Task: estimate the GGA-PBEsol result for a Si_Ga center (site 3 of 4) in AlGa4N2P3 in R3m (1 in 12) (remark: doubtful: it relaxed to a cell whose proportions differ from the given one's by over 8%).
Answer: density of states within about 0.4 eV of the Fermi level 0.170 states/eV per atom

Task: estimate the HSE result for a CdPb2STe2(11-20) slab in P-3m1 (4.3 Å film).
Answer: mean distance to the nearest neighbour 2.784 Å, distance between the film's outermost nuclei 2.603 Å and shortest distance between two atoms 2.702 Å

Task: estimate the DFT-LDA result for the (110) surface of LiC2HO2 in P-1 (8.9 Å film).
Answer: ionization potential 6.78 eV

Q: What does HSE give for the (110) surface of PdNi4 in I4/mmm (9.0 Å film)?
A: The computed band gap is 0.00 eV.

Task: estimate the v2-sregTM result for a PtZn2Zr(110) slab in F-43m (8.9 Å film).
Answer: computed band gap 0.00 eV

Task: estimate the GGA-PBEsol result for the (100) surface of Ga2AsSb in Pmn21 (10.4 Å film).
Answer: electron affinity 4.14 eV

Task: estimate the MACE-MPA-0 (machine-learned potential) result for InNiSc2 in P4/mmm.
Answer: bulk modulus 80 GPa

Q: What does rev-vdW-DF2 give for an atomically thin sheet of At2Pb in R-3m (1 layer)?
A: The hole mass (harmonic mean over directions) is 1.027 m_e.

Task: estimate the HSE result for Sc substituting for Ca in CaV2O5 in P21/m (1 in 4) (remark: doubtful).
Answer: net spin moment of the cell 0.000 μB and largest spin moment on one atom 1.244 μB

Task: estimate the r²SCAN result for δ-YH2 in Fm-3m.
Answer: volume 11.7 Å³/atom
Measurements on YH2 (Fm-3m) find a volume of 11.71 Å³/atom (diffraction).

Q: What does r2SCAN+rVV10 give for a NiSn3(0001) slab in P6_3/m (7.9 Å film) (remark: doubtful: it includes the strain energy of another functional's geometry)?
A: The surface energy is 0.76 J/m2.

Task: estimate the optB86b-vdW result for the (001) surface of Ba2In2O5 (barium indate) in C2/m (11.9 Å film) (remark: doubtful: it includes the strain energy of another functional's geometry).
Answer: surface energy 1.15 J/m2

Task: estimate the GGA-PBEsol result for a V_Sc⁰ center in Cu2O4Sc in I4_1/a (28-atom cell).
Answer: density of states within about 0.4 eV of the Fermi level 0.322 states/eV per atom, net spin moment of the cell 0.000 μB and largest spin moment on one atom 0.000 μB

Q: What does r²SCAN give for AgCa2Ga3Pt4 in P-4m2?
A: The density of states within about 0.4 eV of the Fermi level is 0.350 states/eV per atom.

Q: What does AM05 give for H5Rb3Zn in I4/mcm?
A: The computed widest gap near the Fermi level is 3.197 eV and the computed gap between filled and empty levels is 3.197 eV.

Task: estimate the HSE12s result for a Mn_Cr center in Cr2Rh in Fd-3m (1 in 16).
Answer: density of states within about 0.4 eV of the Fermi level 0.481 states/eV per atom